Computed values

PBEsol gives Fe substituting for Mo in a sheet of MoSe2 (+0.5% in-plane biaxial strain, 1 in 12 substituted) a net spin moment of the cell of 2 μB and a largest spin moment on one atom of 1.339 μB.
HSEsol predicts that a 2D sheet of Bi2Sb2Se3Te3 (remark: doubtful) has an ionization potential of 6.03 eV.
PET-OMat-S+D3(BJ) (machine-learned potential) gives CsSrICl2 in P4mm (remark: doubtful: the cell and its end members may not have kept one structure) an energy of mixing from CsSrCl3 and CsSrI3 in the P1 structure of -4.723 meV/atom.
HSEsol predicts that AlB2P3 in P3m1 has a calculated smallest direct gap of 2.224 eV.
PBEsol gives IrCo6 in C2/m a shortest distance between two atoms of 2.423 Å.
MACE-MPA-0+D3(BJ) (machine-learned potential) predicts that Ti2SiGeN4O2 in P1 has a formation energy of -1.48 eV per atom.
PBE gives HfZrTi2O8 in P1 a volume of 11.1 Å³ per atom.
LDA predicts that CsCl (110) in Pm-3m (film 11.2 angstroms in thickness) has an ionization potential of 5.67 eV. Experiment gives CsCl (Pm-3m) an ionisation energy of 7.71 eV (photoelectric threshold).
r2SCAN+D3(BJ) gives a sheet of Hf4ZrSe10 in C2/m (2 layers) an ionization potential of 5.89 eV.
MACE-MPA-0 (machine-learned potential) gives SrPdPt4 in P-6m2 a shear modulus (Hill average) of 58.82 GPa, a Young's modulus (Hill average) of 155.9 GPa, a highest zone-centre vibration of the computed cell of 188.7 cm⁻¹, an energy of mixing from SrPt5 and SrPd5 in the P6/mmm structure of -14.92 meV/atom, a Poisson's ratio (Hill average) of 0.325 and a longitudinal speed of sound in a polycrystal of 4.005 km/s.
WC gives B20 MnSi (001) in P2_13 (film 6.7 angstroms in thickness) a density of states within about 0.2 eV of the Fermi level of 0.594 states/eV per atom, a spin polarisation near the Fermi level of -37.40 % and a largest spin moment on one atom of 2.625 μB.
LDA predicts that CdSnSeTe in R3m has a calculated band gap of 0.00 eV.
PBEsol gives cubic SnTe (001) (film 6.3 angstroms in thickness) a mean distance to the nearest neighbour of 2.896 Å, a distance between the film's outermost nuclei of 3.138 Å and a shortest distance between two atoms of 2.896 Å.
r2SCAN predicts that a sheet of PbCl2 has an ionization potential of 7.68 eV.
r2SCAN+rVV10 predicts that AgAl3 in Cmmm has a density of states within about 0.4 eV of the Fermi level of 0.344 states/eV per atom.
PBE+D3(BJ) gives a sheet of GaS an ionization potential of 6.00 eV.
PBE gives GeCSi10 in P1 a lattice constant a of 3.777 Å, a lattice constant b of 7.534 Å and a lattice constant c of 8.403 Å.
rVV10 gives a film with its surfaces parallel to the (110) planes of CaLaCd2 (~11 Å thick, outermost Ca replaced by Y) a work function of 3.63 eV.
LDA predicts that the (010) surface of TiSi in Cmmm (12.5 Å film) has a density of states within about 0.2 eV of the Fermi level of 0.701 states/eV per atom.
PBEsol gives Bi substituting for Hf (5-fold site) in Hf4N3 in I4/mmm (25% Bi doping) a density of states within about 0.4 eV of the Fermi level of 0.543 states/eV per atom.
HSE06@PBE gives LiP5 (100) in Pna2_1 (film 10.5 angstroms in thickness) an electron affinity of 3.57 eV.
r2SCAN+rVV10 gives IrO2 (100) in P4_2/mnm (film 6.8 angstroms in thickness) a density of states within about 0.2 eV of the Fermi level of 0.712 states/eV per atom.
rev-vdW-DF2 gives orthorhombic SnSe in Pnma a lattice constant a of 11.70 Å, a lattice constant b of 4.196 Å, a lattice constant c of 4.475 Å, a density of 5.976 g/cm³, a mean distance to the nearest neighbour of 2.779 Å and a mean spacing of the layers of 5.850 Å. As measured, it has a = 11.518, b = 4.162, c = 4.444 Å (orthorhombic Pnma layered, 295 K, Pnma setting, X-ray diffraction, on the paper's own axes) and a density of 6.18 g/cm³ (orthorhombic).
LDA predicts that a neutral B-site vacancy (site 1 of 2) in CrFeB4 in P-6m2 (24-atom supercell, elemental reference states) (remark: doubtful: it includes the strain energy of another functional's geometry) has a formation energy of 2.91 eV.